Computed values

We ran HSE03 on a (110)-oriented slab of indium monophosphide (film thickness ~8 Å) and found that its calculated direct band gap is 1.867 eV.

We ran PBE on trigonal WMoN2 in #156 and found that its unit cell dimension a is 2.936 Å and its length of lattice vector c is 6.352 Å.

When the Sb_Se defect (site 1 of 2) in orthorhombic Al2Se2ClBr in #25 (with 6.25% antimony and -1.2% equibiaxial strain parallel to (001) in the ordered crystal's frame) is calculated with PBE+D3(BJ), the unit cell dimension a is 3.487 Å, the b is 5.110 Å, the length of lattice vector c is 7.558 Å, the average distance from the impurity site to the 4 nearest atoms is 2.680 Å and the lattice volume change on a per-atom basis is 0.962 %.

We ran PET-OMat-S+D3(BJ) (machine-learned potential) on the neutral Zn_Ge defect in chalcopyrite-type zinc germanium diphosphide (32-atom host supercell, chemical potentials taken from the elemental phases) and found that its energy of formation is 1.1 eV.

When the Ga_Ge defect (site 1 of 2) in monoclinic SnGe2N4 in #11 (1 out of 12) is calculated with PBEsol+D3(BJ) (remark: doubtful: the moment doesn't fit the electron count, so bands are partly filled on this k-mesh), the total magnetization of the cell is 0.560 Bohr magnetons and the maximum local spin moment is 0.199 Bohr magnetons.

We ran PBEsol on a (0 1 0)-oriented surface of orthorhombic nickel monogermanide in #62 (d_slab = 5.2 Å) and found that its mean NN distance is 2.308 Å, its film thickness (nucleus to nucleus) is 3.327 Å and its shortest nearest-neighbor distance is 2.305 Å.

We ran r²SCAN+rVV10 on a (1 0 0)-oriented surface of tetragonal YPd2Sb2 in #129 (d_slab = 6.7 Å) and found that its vacuum work function is 4.0 eV.

When a (11-20)-oriented surface of hexagonal HfZrN2 in #187 (d_slab = 7.9 Å) is calculated with PBEsol, the vacuum work function is 3.9 eV.

When a (001)-oriented slab of Ru2Al3 (about 7 Å thick, with copper in place of the outermost aluminum) is calculated with LDA, the density of states N(E) averaged over approximately EF ± 0.2 eV is 1.045 states/eV per atom.

When Hf2ZrTiO8 in P1 is calculated with PET-OMat-S (machine-learned potential), the atomic volume is 11 Å³/atom.

We ran PBEsol on a (0 0 1)-oriented surface of orthorhombic Hf2ZrMoPb2 in #71 (d_slab = 7.6 Å) and found that its surface formation energy is 0.7 J/m².

When the neutral Ge_C defect in rhombohedral Si2CGe in #160 (+0.5% biaxial epitaxial strain on (0001) (ordered-phase indexing), 28-atom simulation cell) is calculated with GFN1-xTB (tight binding), the density of states N(E) averaged over approximately EF ± 0.4 eV is 0.203 states/eV per atom.

We ran PBEsol on the neutral V_W defect in 2H-tungsten(IV) selenide in #194 (W-rich limit, 24-atom supercell) (remark: doubtful: it includes the strain energy of another functional's geometry) and found that its energy of formation is 4.7 eV.

When a (1 1 0)-oriented surface of tetragonal YScInN3 in #107 (d_slab = 9.5 Å) is calculated with HSE06, the calculated band-gap energy is 1.6 eV.

We ran r2SCAN on hexagonal LuOs3B2 in #191 and found that its density of states N(E) averaged over approximately EF ± 0.4 eV is 0.548 states/eV per atom.

As measured, ZnO (P63mc) has an ionisation energy of 7.92 eV. We ran PBEsol on a (1 1 0)-oriented surface of rocksalt zinc monoxide (d_slab = 12.1 Å) and found that its IP is 5.2 eV.

When a (0 0 1)-oriented surface of tetragonal lithium iron dioxide in #141 (d_slab = 4.1 Å) is calculated with PBEsol, the surface formation energy is 0.7 J/m².

When a sheet of TaSn2S5Se is calculated with PBEsol, the density of states N(E) averaged over approximately EF ± 0.4 eV is 0.206 states/eV per atom.

As measured, Zn0.8Mg0.2O (P63mc) has an electron affinity of 3.7 eV (film, UPS and UV-vis Tauc gap). We ran r²SCAN+D4 on a (1 0 0)-oriented surface of monoclinic MgZn4O5 in #12 (d_slab = 4.3 Å) and found that its electron affinity χ is 4.9 eV.

As measured, ThOS (P4/nmm) has an optical gap of 2.22 eV (at an unstated temperature, by optical absorption, on a single crystal). We ran HSE06 on the neutral V_O defect in tetragonal thorium oxide sulfide in #129 (24 atoms per supercell) and found that its calculated max. energy gap near EF is 1.410 eV and its calculated energy gap between occupied and unoccupied states is 0.966 eV.

We ran HSE06+D3(BJ) on a 2D sheet of monoclinic BiSb3Te6 in #6 (N = 2 layers) and found that its IP is 4.9 eV.

We ran RPBE on monoclinic Pt2PdNiSi4 in #6 (remark: doubtful: it includes the strain energy of another functional's geometry) and found that its ΔHf is -0.5 eV atom⁻¹.

When a (11-20)-oriented surface of rhombohedral TlIn in #166 (d_slab = 8.7 Å) is calculated with PBE, the density of states N(E) averaged over approximately EF ± 0.2 eV is 0.569 states/eV per atom.

We ran PBE on orthorhombic WFeCo2P2 in #31 and found that its density of states N(E) averaged over approximately EF ± 0.4 eV is 0.723 states/eV per atom, its degree of spin polarisation around EF is -9.29 % and its maximum local spin moment is 1.947 Bohr magnetons.

We ran HSEsol on the Pb_In defect in rhombohedral GaInO3 in #161 (25% Pb doping) and found that its calculated energy gap between occupied and unoccupied states is 0.000 eV and its maximum local spin moment is 0.197 Bohr magnetons.

When a (100)-oriented slab of CoNiSi4 (roughly 8 Å in thickness, a {110} face of the cubic parent, outermost cobalt substituted with platinum) is calculated with PBE, the density of states N(E) averaged over approximately EF ± 0.2 eV is 0.148 states/eV per atom.

When a 2D sheet of rhombohedral InSbSeTe2 in #160 (N = 3 layers) is calculated with MACE-MPA-0+D3(BJ) (machine-learned potential), the cleavage energy is 0.5 J/m².

We ran PBE on a (11-20)-oriented surface of trigonal lanthanum lutetium oxide in #156 (d_slab = 7.5 Å) and found that its mean NN distance is 2.179 Å, its film thickness (nucleus to nucleus) is 6.018 Å and its shortest nearest-neighbor distance is 2.107 Å.

When SnC in P63mc is calculated with SevenNet-0 (machine-learned potential), the ΔHf is 0.7 eV atom⁻¹.

We ran LDA on a sheet of ZrSnSe4 in P2/m (2 layers) and found that its density of states N(E) averaged over approximately EF ± 0.2 eV is 0.240 states/eV per atom.

When a (110)-oriented slab of columbium (about 12 Å thick, with tantalum in place of the outermost niobium) is calculated with PBEsol, the density of states N(E) averaged over approximately EF ± 0.2 eV is 1.559 states/eV per atom.

When trigonal Ga3Al5As8 in #156 is calculated with MS2, the calculated max. energy gap near EF is 1.270 eV and the calculated energy gap between occupied and unoccupied states is 1.270 eV.